First-principles data

formula, symmetry, theory, remark, result, experiment
YIn2Al, P4/mmm, r2SCAN, -, field gradient Vzz (Al) 2.39 ×10²¹ V/m²; field gradient's asymmetry (Al) 0.00; quadrupole coupling size (Al) 8.49 MHz; highest NQR line (Al) 2.55 MHz, -
FeMnN2, #160, r2SCAN, -, volume 10.8 Å³/atom, -
samarium oxysulfide (Sm2O2S), #164, r2SCAN, -, bulk modulus 122 GPa, -
In2K4Si8O21, #14, r2SCAN, -, volume 14.6 Å³/atom, "volume 14.46 Å³/atom (296 K, diffraction)"
SnRh2Ca2, #15, r2SCAN, -, shear modulus 31.4 GPa; Young's modulus 82.8 GPa; Poisson ratio 0.32; density 6.07 g/cm³; hydrostatic bulk modulus 72.8 GPa; universal anisotropy index 0.41, -
AlTaTi2C2, #194, r2SCAN, -, calculated band gap with spin-orbit coupling 0.00 eV, -
Ir3RuY2P4, #115, r2SCAN, -, mean Bader charge (Y) 1.79 e; mean Bader charge (Ru) -0.19 e; mean Bader charge (Ir) -0.78 e; mean Bader charge (P) -0.26 e, -
PdCu3Al2, C2/m, r2SCAN, -, width of hyperbolic range 0.00 eV; mean interband ε2 from 800 to 2500 nm 32, -
Ba3Pd4Sn4, Immm, r2SCAN, -, resistivity times mean free path along worst axis 41.0 ×10⁻¹⁶ Ω m², -
Na3ScB2O6, #14, r2SCAN, -, hole mass (at 12° from a) 1.6 m_e; hole mass (along b) 1.9 m_e; hole mass (at 12° from the normal to the ab plane) 20 m_e, -
Ga7Zn3, #12, r2SCAN, -, plasma frequency 9.63 eV; rms Fermi velocity 13.3 ×10⁵ m/s; resistivity times mean free path 7.52 ×10⁻¹⁶ Ω m²; lowest plasma frequency 8.70 eV; highest plasma frequency 10.14 eV; resistivity times mean free path along best axis 6.70 ×10⁻¹⁶ Ω m², -
Ga3RuSc4, #123, r2SCAN, -, reflectance (450 nm) 56 %; reflectance (550 nm) 55 %; reflectance (633 nm) 58 %; reflectance (650 nm) 58 %, -
TiKBr4, #2, r2SCAN+U+rVV10, -, net magnetic moment 0.00 μB/atom, -
AuCu6Pd, #123, r2SCAN, -, unscreened plasma energy of free electrons 6.59 eV; least unscreened plasma energy over polarisations 6.44 eV; plasmonic quality −ε1/ε2 at 633 nm 1.0; sunlight absorbed by an opaque piece 27 %; daylight through a 10 nm film 33 %; width of hyperbolic range 0.00 eV, -
Zr6C5, C2/c, r2SCAN, "metallic, and in good metals electrons carry most of the heat", bulk over shear modulus 1.30; longitudinal sound speed 7.79 km/s; transverse sound speed 4.80 km/s; mean sound speed 5.30 km/s; Debye temperature 649 K; minimum lattice thermal conductivity 1.6 W/(m K), -
Hg3OsSc4, #123, r2SCAN, -, colour CIELAB (L*) 75; colour CIELAB (a*) 0.00; colour CIELAB (b*) 2; colour CIELAB (C*) 2, -